Cd2SnSSe2 (P3m1)
functional: LAK
remark: doubtful: it includes the strain energy of another functional's geometry
heat of formation: -0.60 eV/atom

AlGa$_{2}$BN$_{4}$ (No. 156)
functional: HSE06
elastic stiffness constant C$_{13}$: 120.0 GPa
elastic stiffness constant C$_{33}$: 508.7 GPa
elastic stiffness constant C$_{44}$: 104.8 GPa
VRH Poisson's ratio: 0.352
calculated Vickers hardness (empirical relation): 11.20 GPa
polycrystalline P-wave velocity: 8.090 km/s

SrSiO3 (Pm-3m), at 10 GPa
functional: rigid-ion Morse (force field)
volume per atom: 10.0 Å³/atom
experiment: SrSiO3 (C2/c) at ambient pressure: volume 14.87 Å³/atom (293 K, diffraction)

Zn$_{2}$Mg$_{3}$O$_{5}$ (No. 139), +1.8% shear strain between [001] and [100]
functional: LDA
elastic strain energy: 1.169 meV/atom
stress in shear: 2.254 GPa

wolframite-type TaGaO$_{4}$, -2.4% biaxial strain in the (001) plane
functional: HSE06
remark: without LO-TO splitting
highest optical phonon frequency at Γ: 884 cm^-1

GaCd$_{2}$AgSe$_{4}$ (No. 31), on the lattice of AgCd2GaS4
functional: PBEsol
min. optical phonon freq. at Γ (imag. as negative): -29.36 cm^-1

Al$_{2}$GaIn$_{3}$As$_{6}$ (No. 25)
functional: mBEEF
theoretical minimum vertical band gap: 0.851 eV

InK$_{2}$CsCl$_{6}$ (No. 146), +2% biaxial strain in the (0001) plane, other dimensions held
functional: r2SCAN
static ε$_{r}$: 6.0

BaMnWO6 (P312)
functional: WC
magnetic moment per atom: 0.33 μB/atom

IrB$_{2}$ (No. 59)
functional: PBEsol
bulk modulus: 294 GPa

SnMnMg (No. 129)
functional: PBEsol+DMFT
theoretical electronic band gap: 0.00 eV

PtPdIn (C2/m)
functional: r2SCAN+SOC
volume per atom: 16.6 Å³/atom

AlIn$_{3}$AsBi$_{3}$ (No. 25)
functional: PBEsol
volume per atom: 33.5 Å³/atom

SnInAuAg$_{3}$ (No. 156)
functional: r2SCAN
electronic DOS in a window of about ±0.2 eV centered on the Fermi energy: 0.331 states/eV per atom
unscreened plasma energy averaged over polarisation directions: 7.024 eV
basal-plane Drude plasma energy ħω_p: 7.274 eV
intraband plasma frequency ω$_{p}$ (E ∥ c): 6.494 eV
orientationally averaged ρλ figure of merit: 11.30 10⁻¹⁶ Ω m²
product of resistivity and electron mean free path in the ab plane: 10.71 10⁻¹⁶ Ω m²

GaHg$_{3}$Sr (No. 107)
functional: r2SCAN+D3(BJ)
volume per atom: 24.8 Å³/atom

AgCs$_{3}$O$_{2}$ (No. 72)
functional: vdW-DF-cx
heat of formation: -1.13 eV/atom

PdO$_{2}$F (No. 20)
functional: HSE06
theoretical electronic band gap: 0.00 eV

AlTlCu$_{2}$Se$_{3}$S (No. 1)
functional: r2SCAN+SOC
heat of formation: -0.54 eV/atom

SiTiN$_{2}$O (No. 107)
functional: TASK
remark: doubtful
CBM effective mass: 0.98 mₑ

NiRu$_{3}$Si$_{2}$ (No. 115)
functional: LDA
electronic DOS in a window of about ±0.2 eV centered on the Fermi energy: 1.016 states/eV per atom

TiZrAs$_{2}$ (No. 166)
functional: PET-OMat-S (machine-learned potential)
arithmetic mean of the Voigt and Reuss shear moduli: 48.01 GPa
E$_{VRH}$: 126.5 GPa
elastic stiffness constant C$_{11}$: 179.0 GPa
elastic stiffness constant C$_{12}$: 70.89 GPa
elastic stiffness constant C$_{13}$: 98.78 GPa
elastic stiffness constant C$_{33}$: 146.8 GPa

SnPtTe$_{3}$S (No. 156), -0.5% uniaxial strain along [11-20]
functional: r2SCAN+D3(BJ)
remark: without LO-TO splitting
highest optical phonon frequency at Γ: 251 cm^-1

Mo$_{2}$CaO$_{4}$ (No. 141)
functional: PBEsol+DMFT
largest paramagnetic-state d-shell local moment at long times: 1.553 μB
maximum short-time (τ = 0) d-shell moment: 2.117 μB

Cr$_{3}$V$_{2}$ (No. 139), +0.5% biaxial strain in the (110) plane
functional: r2SCAN+rVV10
volume per atom: 11.9 Å³/atom

Ca$_{3}$As$_{2}$P (No. 189), +1.5% uniaxial strain along [0001]
functional: HSE06
theoretical electronic band gap: 0.43 eV

Y$_{8}$Si$_{5}$C (No. 82)
functional: r2SCAN+SOC
volume per atom: 23.3 Å³/atom

Cd2Mg2SeTe3 (Pmm2)
functional: PBEsol
min. optical phonon freq. at Γ (imag. as negative): 33.63 cm^-1

GeSi$_{5}$ (No. 119), -3% uniaxial strain along [110], other dimensions held
functional: GFN1-xTB (tight binding)
elastic strain energy: 8.238 meV/atom
applied uniaxial stress (σ > 0 for tension): -4.015 GPa

Bi$_{2}$CeLi$_{3}$ (No. 164), +0.75% biaxial strain in the (10-10) plane
functional: r2SCAN
magnetic moment per atom: 0.17 μB/atom

Al$_{2}$GaScN$_{4}$ (No. 25), -1% biaxial strain in the (001) plane
functional: mBEEF
elastic strain energy: 1.907 meV/atom
mean in-plane normal stress in the tension-positive convention: -2.389 GPa

L12 AgPd$_{3}$
functional: PBEsol+DMFT
theoretical electronic band gap: 0.00 eV

NiPt$_{2}$Sc (No. 65)
functional: r2SCAN
unit-cell edge length a: 5.567 Å
b-axis lattice constant: 5.568 Å
unit-cell edge length c: 3.807 Å
calculated density: 13.90 g cm⁻³
mean NN distance: 2.738 Å
mean nearest-neighbour (NN) distance of scandium for a coordination number of 12: 2.753 Å